TaMoSe (P4/nmm), no spin | r2SCAN+D4 | cell volume per atom: 18.5 Å³ per atom
KNa₂VO₄ (P2₁/m, monoclinic) | r2SCAN | cell volume per atom: 14.9 Å³ per atom
Ni₃In₂Bi (P6/mmm, hexagonal) | r2SCAN | cell volume per atom: 17.6 Å³ per atom
ScTiTaO6 (C2/m) | PBEsol | cell volume per atom: 11.3 Å³ per atom
Ra₇BaPt (I4mm, tetragonal) | r2SCAN | cell volume per atom: 65.7 Å³ per atom
Pt₃In₇ (Im-3m, cubic) | r2SCAN | cell volume per atom: 21.5 Å³ per atom [observed: volume 20.95 Å³/atom (293 K, diffraction)]
Ba₂Sn₂Te₃ (P-3m1, trigonal) | vdW-DF3-opt2 | cell volume per atom: 42.8 Å³ per atom
LiSrBi₂Br (P4/nmm, tetragonal) | r2SCAN+rVV10 | cell volume per atom: 37.0 Å³ per atom
ZrHg2 (I4/mmm) | r2SCAN+rVV10 | cell volume per atom: 21.0 Å³ per atom
K₂TiNiH₆ (P-3m1, trigonal) | r2SCAN+rVV10 | cell volume per atom: 14.1 Å³ per atom
LiBaP (P4/nmm, tetragonal) | r2SCAN+rVV10 | cell volume per atom: 24.3 Å³ per atom
tetragonal CsAgCl₂ | r2SCAN+rVV10 | cell volume per atom: 30.5 Å³ per atom [observed: CsAgCl2 (Cmcm): volume 29.84 Å³/atom (diffraction)]
Li₃Cu₂In₅O₁₀ (R-3m, rhombohedral) | r2SCAN | cell volume per atom: 11.9 Å³ per atom
YbB2C2 (P4/mbm) | r2SCAN | cell volume per atom: 10.2 Å³ per atom
Na₂CdO₂ (Pbcn, orthorhombic) | r2SCAN | cell volume per atom: 14.6 Å³ per atom
PtGaSi (F-43m, cubic) | r2SCAN | cell volume per atom: 16.6 Å³ per atom